[r2SCAN meta-GGA] YCuSnSe3 (P21/m): average frequency weighted by the Y partial VDOS = 136 cm-1, average frequency weighted by the Cu partial VDOS = 106 cm-1, average frequency weighted by the Sn partial VDOS = 81 cm-1, average frequency weighted by the Se partial VDOS = 134 cm-1
[r2SCAN meta-GGA] monoclinic BaMnSi2S6 (C2/c): average frequency weighted by the Ba partial VDOS = 84 cm-1, average frequency weighted by the Mn partial VDOS = 123 cm-1, average frequency weighted by the Si partial VDOS = 375 cm-1, average frequency weighted by the S partial VDOS = 241 cm-1
[r2SCAN meta-GGA] Heusler Fe2TiSn: average frequency weighted by the Fe partial VDOS = 198 cm-1, average frequency weighted by the Ti partial VDOS = 214 cm-1, average frequency weighted by the Sn partial VDOS = 153 cm-1
[r2SCAN meta-GGA] CuCrSe2 (R3m): centroid of the phonon DOS = 162 cm-1, first-moment Debye temperature = 310 K, widest gap in the phonon density of states = 0 cm-1, zero-point vibrational energy = 30.1 meV/atom, isochoric specific heat capacity (298 K) = 0.344 J g⁻¹ K⁻¹ [lab value: Debye temperature 198 K (polycrystal, from elastic constants, from pulse-echo speeds of sound at room temperature)]
[r2SCAN meta-GGA] monoclinic Ba2Hf3O8 (C2/m): average frequency weighted by the Ba partial VDOS = 108 cm-1, average frequency weighted by the Hf partial VDOS = 157 cm-1, average frequency weighted by the O partial VDOS = 419 cm-1
[r2SCAN+rVV10] CsKYb2P2 (P4mm): average frequency weighted by the Cs partial VDOS = 55 cm-1, average frequency weighted by the K partial VDOS = 79 cm-1, average frequency weighted by the Yb partial VDOS = 84 cm-1, average frequency weighted by the P partial VDOS = 202 cm-1
[r2SCAN+U] CrVO4-type titanium(III) phosphate: average frequency weighted by the Ti partial VDOS = 281 cm-1, average frequency weighted by the P partial VDOS = 644 cm-1, average frequency weighted by the O partial VDOS = 527 cm-1
[r2SCAN meta-GGA] rhombohedral Ti2Fe3Sb2 (R3m): centroid of the phonon DOS = 202 cm-1, first-moment Debye temperature = 388 K, widest gap in the phonon density of states = 0 cm-1, zero-point vibrational energy = 37.6 meV/atom, isochoric specific heat capacity (298 K) = 0.317 J g⁻¹ K⁻¹
[r2SCAN meta-GGA] hexagonal BaZnSn (P6_3/mmc): average frequency weighted by the Ba partial VDOS = 74 cm-1, average frequency weighted by the Zn partial VDOS = 121 cm-1, average frequency weighted by the Sn partial VDOS = 101 cm-1
[r2SCAN+U] MoSiP3O11 (R-3c): average frequency weighted by the Mo partial VDOS = 227 cm-1, average frequency weighted by the Si partial VDOS = 606 cm-1, average frequency weighted by the P partial VDOS = 649 cm-1, average frequency weighted by the O partial VDOS = 542 cm-1
[r2SCAN meta-GGA] cubic AgCoCr4Se8 (F-43m): average frequency weighted by the Ag partial VDOS = 105 cm-1, average frequency weighted by the Co partial VDOS = 173 cm-1, average frequency weighted by the Cr partial VDOS = 211 cm-1, average frequency weighted by the Se partial VDOS = 155 cm-1
[r2SCAN meta-GGA] O3-NaVS2 (R-3m): average frequency weighted by the Na partial VDOS = 170 cm-1, average frequency weighted by the V partial VDOS = 186 cm-1, average frequency weighted by the S partial VDOS = 238 cm-1
[r2SCAN+U] orthorhombic AgMgCo2F8 (Amm2): centroid of the phonon DOS = 258 cm-1, first-moment Debye temperature = 495 K, widest gap in the phonon density of states = 0 cm-1, zero-point vibrational energy = 48.0 meV/atom, isochoric specific heat capacity (298 K) = 0.642 J g⁻¹ K⁻¹
[r2SCAN meta-GGA] hexagonal TiGe2 (titanium digermanide) (P6_222): average frequency weighted by the Ti partial VDOS = 231 cm-1, average frequency weighted by the Ge partial VDOS = 156 cm-1
[r2SCAN meta-GGA] monoclinic SrTi(PO4)2 (C2/c): average frequency weighted by the Sr partial VDOS = 116 cm-1, average frequency weighted by the Ti partial VDOS = 328 cm-1, average frequency weighted by the P partial VDOS = 639 cm-1, average frequency weighted by the O partial VDOS = 507 cm-1
[r2SCAN meta-GGA] spinel Lu2MnS4: average frequency weighted by the Lu partial VDOS = 104 cm-1, average frequency weighted by the Mn partial VDOS = 156 cm-1, average frequency weighted by the S partial VDOS = 241 cm-1
[r2SCAN meta-GGA] tetragonal Hf2FePtBi2 (I-42d): average frequency weighted by the Hf partial VDOS = 122 cm-1, average frequency weighted by the Fe partial VDOS = 224 cm-1, average frequency weighted by the Pt partial VDOS = 120 cm-1, average frequency weighted by the Bi partial VDOS = 114 cm-1
[r2SCAN+rVV10] C10H12Br2CuN4O2 (P-1): average frequency weighted by the Cu partial VDOS = 172 cm-1, average frequency weighted by the C partial VDOS = 847 cm-1, average frequency weighted by the O partial VDOS = 566 cm-1, average frequency weighted by the N partial VDOS = 722 cm-1, average frequency weighted by the H partial VDOS = 1671 cm-1, average frequency weighted by the Br partial VDOS = 98 cm-1
[r2SCAN meta-GGA] B2 HfRu: average frequency weighted by the Hf partial VDOS = 135 cm-1, average frequency weighted by the Ru partial VDOS = 182 cm-1
[r2SCAN meta-GGA] pyrite-type magnesium fluoride: average frequency weighted by the Mg partial VDOS = 326 cm-1, average frequency weighted by the F partial VDOS = 319 cm-1
[r2SCAN+rVV10] trigonal Bi2Te (P-3m1): centroid of the phonon DOS = 77 cm-1, first-moment Debye temperature = 148 K, widest gap in the phonon density of states = 0 cm-1, zero-point vibrational energy = 14.3 meV/atom, isochoric specific heat capacity (298 K) = 0.135 J g⁻¹ K⁻¹
[r2SCAN meta-GGA] cubic CaGa2O4 (calcium gallate) (Fd-3m): average frequency weighted by the Ca partial VDOS = 268 cm-1, average frequency weighted by the Ga partial VDOS = 219 cm-1, average frequency weighted by the O partial VDOS = 432 cm-1
[r2SCAN+U] orthorhombic Ni2NbBO6 (Pnma): average frequency weighted by the Ni partial VDOS = 227 cm-1, average frequency weighted by the Nb partial VDOS = 260 cm-1, average frequency weighted by the B partial VDOS = 792 cm-1, average frequency weighted by the O partial VDOS = 500 cm-1
[r2SCAN+rVV10] trigonal YCuTe2 (P3m1): average frequency weighted by the Y partial VDOS = 131 cm-1, average frequency weighted by the Cu partial VDOS = 119 cm-1, average frequency weighted by the Te partial VDOS = 111 cm-1
[r2SCAN meta-GGA] rhombohedral Zn2ScSbO6 (R3): average frequency weighted by the Zn partial VDOS = 169 cm-1, average frequency weighted by the Sc partial VDOS = 281 cm-1, average frequency weighted by the Sb partial VDOS = 243 cm-1, average frequency weighted by the O partial VDOS = 446 cm-1
[r2SCAN+U] triclinic ZnCo2SbO6 (P1): average frequency weighted by the Zn partial VDOS = 165 cm-1, average frequency weighted by the Co partial VDOS = 243 cm-1, average frequency weighted by the Sb partial VDOS = 231 cm-1, average frequency weighted by the O partial VDOS = 446 cm-1
[r2SCAN meta-GGA] monoclinic NaCuO2 (sodium cuprate(III)) (C2/m): average frequency weighted by the Na partial VDOS = 213 cm-1, average frequency weighted by the Cu partial VDOS = 281 cm-1, average frequency weighted by the O partial VDOS = 444 cm-1
[r2SCAN meta-GGA] monoclinic Ca3N2 (calcium nitride) (C2/m): average frequency weighted by the Ca partial VDOS = 210 cm-1, average frequency weighted by the N partial VDOS = 347 cm-1
[r2SCAN meta-GGA] NiAs-type NiTe (P63/mmc): average frequency weighted by the Ni partial VDOS = 131 cm-1, average frequency weighted by the Te partial VDOS = 114 cm-1
[r2SCAN+U] rhombohedral MgTi2VO6 (R3): average frequency weighted by the Mg partial VDOS = 333 cm-1, average frequency weighted by the Ti partial VDOS = 308 cm-1, average frequency weighted by the V partial VDOS = 264 cm-1, average frequency weighted by the O partial VDOS = 439 cm-1
[r2SCAN meta-GGA] tetragonal TiFe4Si3 (P4/mmm): average frequency weighted by the Ti partial VDOS = 313 cm-1, average frequency weighted by the Fe partial VDOS = 281 cm-1, average frequency weighted by the Si partial VDOS = 345 cm-1
[r2SCAN+rVV10] tetragonal Rb2ZnGeSe4 (I-42m): average frequency weighted by the Rb partial VDOS = 85 cm-1, average frequency weighted by the Zn partial VDOS = 135 cm-1, average frequency weighted by the Ge partial VDOS = 201 cm-1, average frequency weighted by the Se partial VDOS = 135 cm-1